Calculated properties

Task: estimate the r2SCAN result for a Bi-on-Sn substitution in Sn2CSi [P-4m2, #115] (1-in-16 replacement).
Answer: ΔE_sub 1.1 eV

Q: What does PBE give for a neutral Si vacancy (site 6 of 9) in SnSi9 [Cm, #8] (Si-rich limit, 30-atom supercell)?
A: The formation enthalpy is 3.2 eV.

Task: estimate the LDA result for a Ga-on-Cd substitution in CdZn3Se4 [P-43m, #215] (1-in-4 replacement) (remark: doubtful: it includes the strain energy of another functional's geometry).
Answer: ΔE_sub 0.7 eV

Q: What does PET-OMat-S (machine-learned potential) give for ThHg2 [P6_3/mmc, #194]?
A: The cell volume per atom is 26 Å^3/atom.
Experimentally, it has a volume of 25.12 Å³/atom (diffraction).